Relaxed structures from a DFT study of N on O's site in In2O3 (Ia-3)

They can include metastable forms, forms that only their symmetry keeps from distorting, and reference structures, such as a clean host or a free molecule. Many lattices were held, and may come from another functional.

A supercell with the defect (32 In, 1 N and 47 O atoms, charge -1), relaxed in r2SCAN:
80
Lattice="0 0 -10.1756 0 10.1756 0 10.1756 0 0" pbc="T T T"
In 2.54 2.889 -10.161
In 0.002 10.173 -10.163
O 3.681 1.351 -9.192
O 6.517 3.743 -9.205
O 1.425 6.429 -9.206
O 8.742 8.829 -9.192
O 9.195 1.43 -8.83
O 0.963 3.674 -8.829
O 8.83 6.064 -8.754
O 6.058 6.514 -8.832
O 4.117 8.749 -8.836
O 6.429 0.968 -8.743
O 3.748 4.12 -8.745
O 1.347 9.182 -8.745
In 5.088 2.539 -7.962
In 0 7.639 -7.962
In 2.886 0.005 -7.63
In 7.98 0.01 -7.622
In 2.195 5.088 -7.633
In 7.291 5.09 -7.633
In 0.008 2.539 -7.292
In 5.089 7.639 -7.288
O 1.33 0.968 -6.587
O 8.836 4.123 -6.529
O 3.747 6.06 -6.519
O 6.435 9.204 -6.511
O 4.107 1.437 -6.412
O 6.064 3.667 -6.433
O 0.968 6.511 -6.436
O 9.216 8.772 -6.415
O 8.729 1.358 -6.081
O 1.437 3.755 -6.076
O 6.516 6.435 -6.06
O 3.67 8.831 -6.064
In 5.097 0.007 -5.083
In 7.642 2.894 -5.087
In 0.006 5.075 -5.09
In 5.087 5.086 -5.088
In 2.546 7.278 -5.091
In 7.642 7.981 -5.084
In 0.007 0.045 -5.042
In 2.503 2.184 -5.039
O 6.555 1.342 -4.113
O 3.676 3.745 -4.122
O 8.754 6.432 -4.127
O 1.425 8.766 -4.126
O 9.171 3.699 -3.751
N 0.992 1.412 -3.725
O 6.422 4.122 -3.658
O 1.347 6.022 -3.662
O 4.119 6.51 -3.743
O 6.058 8.741 -3.742
O 3.833 0.946 -3.632
O 8.815 9.177 -3.645
In 5.098 2.537 -2.891
In 0.012 7.624 -2.896
In 2.178 0.032 -2.554
In 2.89 5.067 -2.547
In 7.976 5.09 -2.549
In 7.294 10.171 -2.538
In 0.02 2.52 -2.231
In 5.074 7.64 -2.202
O 8.817 0.952 -1.398
O 1.353 4.122 -1.409
O 6.432 6.06 -1.427
O 3.723 9.209 -1.427
O 6.062 1.427 -1.337
O 4.124 3.655 -1.339
O 9.201 6.512 -1.347
O 0.96 8.736 -1.335
O 8.761 3.731 -0.984
O 3.663 6.429 -0.973
O 6.5 8.827 -0.965
O 1.427 1.336 -0.865
In 5.079 0.006 -0.005
In 7.639 2.196 0
In 0.001 5.084 -0.007
In 5.088 5.085 -0.002
In 7.633 7.291 -0.003
In 2.533 7.976 -0.009

A supercell with the defect (64 In, 1 N and 95 O atoms, charge -1), relaxed in r2SCAN:
160
Lattice="-10.1756 -10.1756 0 -10.1756 0 -10.1756 0 -10.1756 -10.1756" pbc="T T T"
O -11.603 -11.522 -19.376
O -14.291 -13.838 -19.007
O -16.605 -16.232 -18.927
In -13.06 -15.265 -17.808
In -12.369 -10.172 -17.802
In -15.26 -12.718 -17.464
In -10.172 -7.634 -17.47
O -8.853 -9.204 -16.765
O -16.603 -14.289 -16.695
O -13.917 -11.152 -16.69
O -16.252 -18.913 -16.595
O -14.285 -16.69 -16.61
O -11.133 -11.582 -16.593
O -18.919 -16.588 -16.255
O -11.634 -8.817 -16.261
O -13.833 -13.92 -16.234
In -15.261 -20.342 -15.262
In -12.71 -17.464 -15.264
In -15.263 -15.267 -15.265
In -17.804 -13.065 -15.265
In -12.709 -12.376 -15.261
In -15.257 -10.178 -15.261
In -10.172 -10.13 -15.219
In -7.677 -7.986 -15.217
O -13.798 -19.01 -14.296
O -16.675 -16.602 -14.298
O -11.599 -13.935 -14.298
O -8.754 -11.585 -14.299
O -13.835 -8.831 -14.288
O -11.141 -16.7 -13.918
O -16.235 -13.837 -13.92
O -14.302 -11.603 -13.919
N -9.189 -8.761 -13.903
O -11.183 -6.469 -13.93
O -13.912 -16.234 -13.839
O -19.005 -14.293 -13.839
O -8.831 -14.33 -13.837
O -11.544 -11.18 -13.823
O -6.344 -9.227 -13.809
In -15.254 -17.813 -13.069
In -10.164 -12.724 -13.068
In -17.463 -15.279 -12.724
In -12.371 -15.266 -12.723
In -13.06 -10.181 -12.713
In -2.883 -10.176 -12.722
In -7.999 -10.14 -12.73
In -12.379 -5.085 -12.722
In -10.173 -17.813 -12.374
In -15.266 -12.723 -12.377
In -5.099 -12.709 -12.378
In -10.157 -7.651 -12.408
O -11.511 -19.387 -11.606
O -8.83 -16.242 -11.602
O -13.917 -14.296 -11.602
O -16.61 -11.15 -11.601
O -6.45 -11.139 -11.604
O -11.543 -9.218 -11.571
O -8.823 -6.046 -11.587
O -11.146 -13.843 -11.524
O -19.381 -11.605 -11.526
O -9.214 -11.612 -11.506
O -14.304 -8.752 -11.517
O -4.103 -8.747 -11.516
O -6.05 -6.521 -11.516
O -11.151 -3.658 -11.52
O -11.589 -6.443 -11.159
O -11.602 -16.611 -11.149
O -16.687 -13.923 -11.149
O -6.515 -13.919 -11.146
O -13.846 -11.526 -11.142
O -3.666 -11.518 -11.147
O -8.755 -8.834 -11.04
In -7.632 -17.465 -10.173
In -10.174 -15.264 -10.179
In -12.717 -13.063 -10.179
In -17.808 -12.382 -10.177
In -7.641 -12.369 -10.183
In -15.266 -10.176 -10.173
In -10.178 -10.175 -10.166
In -5.094 -10.17 -10.184
In -12.716 -7.976 -10.178
In -2.54 -7.98 -10.175
In -7.634 -7.286 -10.164
In -10.176 -5.092 -10.18
In -5.087 -5.093 -10.178
In -12.72 -2.886 -10.176
In -10.172 -0.004 -10.174
O -8.748 -13.922 -9.206
O -11.607 -11.522 -9.197
O -16.688 -8.831 -9.207
O -6.496 -8.827 -9.189
O -13.837 -6.432 -9.207
O -3.658 -6.432 -9.204
O -8.752 -3.744 -9.205
O -9.206 -16.688 -8.844
O -11.52 -14.29 -8.755
O -14.295 -13.837 -8.833
O -16.235 -11.601 -8.833
O -6.057 -11.604 -8.836
O -3.74 -9.21 -8.75
O -11.158 -8.748 -8.815
O -0.969 -8.748 -8.848
O -9.209 -6.503 -8.817
O -8.827 -0.985 -8.764
O -8.832 -11.156 -8.731
O -13.926 -9.203 -8.744
O -6.429 -6.058 -8.745
O -11.52 -4.116 -8.75
In -10.176 -12.72 -7.974
In -15.272 -7.634 -7.965
In -5.079 -7.635 -7.972
In -10.175 -2.537 -7.965
In -7.975 -15.264 -7.633
In -17.471 -10.169 -7.629
In -12.377 -10.171 -7.629
In -7.282 -10.178 -7.634
In -7.979 -5.088 -7.633
In -2.887 -5.085 -7.634
In -10.171 -7.635 -7.287
In -5.09 -2.54 -7.288
O -13.918 -11.142 -6.513
O -8.824 -9.209 -6.513
O -11.517 -6.061 -6.514
O -1.341 -6.05 -6.53
O -6.433 -4.12 -6.514
O -9.203 -13.825 -6.43
O -11.148 -11.6 -6.431
O -6.051 -8.751 -6.425
O -4.118 -6.509 -6.431
O -9.209 -3.675 -6.438
O -6.511 -11.519 -6.059
O -11.59 -8.832 -6.056
O -8.745 -6.44 -6.057
O -3.664 -3.74 -6.061
O -6.508 -1.346 -6.065
In -10.174 -15.267 -5.093
In -12.719 -12.372 -5.087
In -10.172 -10.178 -5.088
In -7.628 -7.981 -5.087
In -2.541 -7.282 -5.088
In -10.171 -5.098 -5.086
In -5.089 -5.088 -5.087
In -7.633 -2.896 -5.09
O -8.744 -11.52 -4.12
O -6.514 -6.438 -4.117
O -1.423 -3.73 -4.122
O -11.511 -11.143 -3.66
O -6.431 -9.209 -3.66
O -9.2 -8.752 -3.743
O -3.76 -6.055 -3.657
O -6.057 -3.666 -3.743
O -4.107 -1.433 -3.744
In -10.175 -12.723 -2.892
In -5.087 -7.634 -2.888
In -7.974 -10.18 -2.544
In -7.285 -5.093 -2.543
O -3.746 -4.113 -1.427
O -6.059 -6.515 -1.343
O -8.744 -8.837 -0.972
In -5.087 -5.087 -0.001

A supercell with the defect (32 In, 1 N and 47 O atoms, charge -1), relaxed in HSE06:
80
Lattice="0 0 -10.1514 0 10.1514 0 10.1514 0 0" pbc="T T T"
In 2.534 2.882 -10.137
In 0.003 10.149 -10.14
O 3.675 1.347 -9.168
O 6.501 3.733 -9.183
O 1.421 6.414 -9.184
O 8.723 8.806 -9.17
O 9.172 1.425 -8.809
O 0.963 3.667 -8.808
O 6.045 6.497 -8.811
O 4.106 8.729 -8.815
O 6.415 0.967 -8.724
O 3.739 4.108 -8.727
O 8.809 6.05 -8.736
O 1.345 9.158 -8.727
In 5.077 2.532 -7.945
In 0.001 7.621 -7.946
In 2.88 0.005 -7.612
In 7.964 0.009 -7.604
In 2.189 5.075 -7.616
In 7.273 5.077 -7.617
In 0.009 2.532 -7.274
In 5.077 7.62 -7.27
O 1.328 0.968 -6.572
O 8.814 4.112 -6.514
O 3.738 6.046 -6.503
O 6.421 9.18 -6.495
O 4.096 1.432 -6.398
O 6.051 3.659 -6.419
O 0.968 6.494 -6.423
O 9.193 8.752 -6.402
O 8.71 1.356 -6.069
O 1.431 3.746 -6.064
O 3.663 8.808 -6.052
O 6.5 6.42 -6.048
In 5.084 0.007 -5.071
In 7.625 2.887 -5.076
In 0.006 5.063 -5.08
In 5.075 5.072 -5.077
In 2.54 7.258 -5.08
In 7.625 7.963 -5.073
In 0.007 0.046 -5.028
In 2.495 2.178 -5.025
O 6.54 1.339 -4.103
O 3.668 3.735 -4.111
O 8.735 6.417 -4.116
O 1.421 8.741 -4.116
N 0.993 1.405 -3.715
O 9.148 3.69 -3.744
O 6.407 4.109 -3.652
O 1.345 6.007 -3.656
O 4.108 6.493 -3.735
O 6.046 8.721 -3.733
O 3.826 0.945 -3.624
O 8.793 9.153 -3.639
In 5.086 2.53 -2.886
In 0.012 7.606 -2.892
In 2.171 0.031 -2.55
In 2.885 5.055 -2.542
In 7.96 5.076 -2.544
In 7.277 10.147 -2.533
In 0.023 2.512 -2.228
In 5.063 7.621 -2.196
O 8.796 0.95 -1.395
O 1.352 4.11 -1.406
O 6.418 6.046 -1.423
O 3.714 9.185 -1.423
O 6.05 1.421 -1.335
O 4.114 3.648 -1.337
O 9.178 6.494 -1.346
O 0.96 8.716 -1.334
O 8.744 3.72 -0.986
O 3.657 6.415 -0.973
O 6.484 8.805 -0.965
O 1.423 1.334 -0.863
In 5.067 0.005 -0.005
In 7.623 2.189 -0.001
In 0.002 5.071 -0.009
In 5.077 5.072 -0.004
In 7.615 7.271 -0.004
In 2.528 7.958 -0.01

A supercell with the defect (32 In, 1 N and 47 O atoms, charge -1), relaxed in PBEsol:
80
Lattice="0 0 -10.1698 0 10.1698 0 10.1698 0 0" pbc="T T T"
In 2.539 2.888 -10.156
In 0.003 10.167 -10.158
O 3.68 1.349 -9.187
O 6.512 3.74 -9.2
O 1.423 6.425 -9.2
O 8.739 8.823 -9.186
O 9.191 1.427 -8.825
O 0.964 3.672 -8.825
O 8.826 6.061 -8.752
O 6.056 6.508 -8.827
O 4.114 8.745 -8.832
O 6.426 0.968 -8.741
O 3.746 4.116 -8.742
O 1.347 9.176 -8.742
In 5.086 2.537 -7.961
In 0 7.634 -7.961
In 2.887 0.005 -7.626
In 7.978 0.009 -7.618
In 2.192 5.084 -7.63
In 7.285 5.086 -7.63
In 0.009 2.537 -7.286
In 5.086 7.633 -7.282
O 1.331 0.967 -6.578
O 8.831 4.119 -6.525
O 3.745 6.057 -6.515
O 6.432 9.197 -6.507
O 4.104 1.435 -6.41
O 6.062 3.666 -6.43
O 0.969 6.505 -6.433
O 9.211 8.769 -6.412
O 8.727 1.357 -6.078
O 1.435 3.751 -6.074
O 6.511 6.431 -6.059
O 3.67 8.825 -6.062
In 5.094 0.007 -5.082
In 7.638 2.894 -5.086
In 0.006 5.072 -5.089
In 5.084 5.082 -5.086
In 2.545 7.272 -5.089
In 7.638 7.977 -5.082
In 0.006 0.045 -5.038
In 2.501 2.179 -5.036
O 6.55 1.341 -4.111
O 3.674 3.741 -4.12
O 8.751 6.428 -4.124
O 1.423 8.763 -4.124
O 9.167 3.696 -3.751
N 0.994 1.408 -3.722
O 6.419 4.118 -3.659
O 1.347 6.02 -3.662
O 4.116 6.505 -3.742
O 6.057 8.737 -3.74
O 3.827 0.947 -3.633
O 8.811 9.171 -3.645
In 5.095 2.535 -2.893
In 0.013 7.619 -2.898
In 2.175 0.03 -2.552
In 2.891 5.064 -2.547
In 7.975 5.086 -2.548
In 7.289 10.165 -2.538
In 0.021 2.517 -2.23
In 5.072 7.634 -2.199
O 8.814 0.953 -1.398
O 1.353 4.116 -1.41
O 6.429 6.057 -1.426
O 3.722 9.202 -1.426
O 6.06 1.423 -1.338
O 4.121 3.654 -1.339
O 9.195 6.507 -1.348
O 0.961 8.732 -1.336
O 8.76 3.727 -0.988
O 3.663 6.425 -0.974
O 6.496 8.821 -0.966
O 1.426 1.335 -0.87
In 5.076 0.005 -0.005
In 7.636 2.192 -0.001
In 0.001 5.08 -0.009
In 5.086 5.081 -0.004
In 7.629 7.283 -0.004
In 2.533 7.973 -0.009
